DFT results

Task: estimate the GW (G₀W₀@HSE06) result for In5P3AsSb in Cm (+2.25% biaxial strain in the (001) plane).
Answer: calculated smallest direct gap 0.569 eV

Q: What does HSE06 give for Cs2MgI3Cl in Immm?
A: The calculated smallest direct gap is 4.237 eV.

Q: What does r2SCAN-L give for tetragonal SiPtO4 in #109?
A: The calculated smallest direct gap is 1.290 eV.

Q: What does revM06 give for hexagonal LiBa2AgAs2 in #187?
A: The calculated smallest direct gap is 2.440 eV.

Q: What does HSE06 give for orthorhombic Zn7S3Te4 in #44?
A: The calculated smallest direct gap is 1.604 eV.

As measured, Cu3N (Pm-3m) has a smallest direct gap of 1.79 eV (direct Tauc gap, N-rich film sputtered in pure N2 at 3.5 Pa, surface oxidised, transmission).
Q: What does HSE06 give for cubic Cu3N in #221 (+2.4% (110) biaxial strain, out-of-plane dimension fixed)?
A: The calculated smallest direct gap is 1.824 eV, the energy relative to the unstrained cell is 12.10 meV/atom and the mean in-plane stress, positive in tension is 5.485 GPa.

Task: estimate the N12-SX result for tetragonal TlInSeI6 in #82.
Answer: calculated smallest direct gap 1.910 eV

When Ga2S3 (monoclinic, Cc) is measured, the band gap is 3.05 eV (single crystal, 300 K, thermoreflectance).
Task: estimate the B1WC result for orthorhombic Ga2S3 in #44.
Answer: calculated smallest direct gap 2.659 eV

Q: What does HSE06 give for monoclinic BeCu2BrCl3 in #8 (-1.6% (010) biaxial strain)?
A: The calculated smallest direct gap is 3.877 eV, the energy relative to the unstrained cell is 1.825 meV/atom and the mean in-plane stress, positive in tension is -0.812 GPa.

Task: estimate the DD-r2SCANH result for hexagonal RbY2TlS4 in #187.
Answer: calculated smallest direct gap 4.265 eV

Task: estimate the HISS result for rhombohedral ordered Cd0.4Hg0.6Te in #160 (-2% (0001) biaxial strain).
Answer: calculated smallest direct gap 0.772 eV, energy relative to the unstrained cell 7.395 meV/atom and mean in-plane stress, positive in tension -1.734 GPa

Experiment gives CsYZnSe3 (Cmcm) a band gap of 2.41 eV (orthorhombic, single crystal, (010) face).
Q: What does HSE06 give for CsYZnSe3 in Cmcm?
A: The calculated smallest direct gap is 3.131 eV.

Q: What does PBEsol give for triclinic CsRb3H4Se4 in #1 (uniaxial strain ∥ [100]: -3%, transverse dimensions constant)?
A: The calculated smallest direct gap is 2.547 eV.

In the lab, unstrained YVO4 (I41/amd) shows a band gap of 3.8 eV.
Q: What does DD-RSH-CAM give for scheelite-type YVO4 in I41/a (-2% biaxial strain in the (100) plane)?
A: The calculated smallest direct gap is 5.727 eV.

Q: What does M08-HX give for orthorhombic InGa2AlAs4 in #25 (+2.4% (100) biaxial strain)?
A: The calculated smallest direct gap is 3.314 eV.

Q: What does DD-r2SCANH give for monoclinic SO2 in #4 (P = 6 GPa)?
A: The calculated smallest direct gap is 5.745 eV.